Calculated properties

Calculations on an isolated sheet of ScTeI (space group Pmmn) (2-layer stack) with HISS yield a conduction band minimum below the vacuum level of 4.0 eV.
Calculations on BaCoO3 (100) (space group Cmcm) (film 11.4 angstroms in thickness) with HSEsol (remark: doubtful: this k-mesh is coarse for a metal) yield a conduction band minimum below the vacuum level of 4.0 eV.
With mTASK, we obtain for RbHg2InTe4 (010) (space group I222) (film 4.4 angstroms in thickness) a conduction band minimum below the vacuum level of 2.4 eV.
Calculations on a sheet of WMo2S4Te2 (space group Cm) (1 layer) with SOGGA yield a conduction band minimum below the vacuum level of 3.7 eV.
Calculations on the (001) surface of Ba2In2O5 (space group C2/m) (17.8 Å film) with r²SCAN+D3(BJ)-ATM yield a conduction band minimum below the vacuum level of 3.4 eV.
Calculations on Si4C3Ge (010) (space group Pmc21) (film 11.3 angstroms in thickness) with DFT-PBEsol yield a conduction band minimum below the vacuum level of 4.7 eV.
Calculations on an isolated sheet of ε-InSe (3-layer stack) with r²SCAN+D3(BJ) yield a conduction band minimum below the vacuum level of 4.5 eV. As measured, InSe (layered, R3m) has an electron affinity of 4.45 eV (few layers).
With hybrid DFT (HSE06), we obtain for Mg2Cd3Se3Te2 (11-20) (space group R3m) (film 8.8 angstroms in thickness) a conduction band minimum below the vacuum level of 3.7 eV.
With DFT (r2SCAN), we obtain for Na2PdSe2 (100) (space group Cmc21) (film 7.4 angstroms in thickness) a conduction band minimum below the vacuum level of 3.3 eV.
Calculations on In2AlNP2 (010) (space group Imm2) (film 3.9 angstroms in thickness) with DFT (LDA) yield a conduction band minimum below the vacuum level of 4.0 eV.
Calculations on NaAlF4 (110) (space group Cmcm) (film 3.5 angstroms in thickness) with DFT (r2SCAN) yield a conduction band minimum below the vacuum level of 1.6 eV.
With DFT (r2SCAN), we obtain for Pb3Zn2S2Te3 (010) (space group Cm) (film 4.1 angstroms in thickness) a conduction band minimum below the vacuum level of 3.3 eV.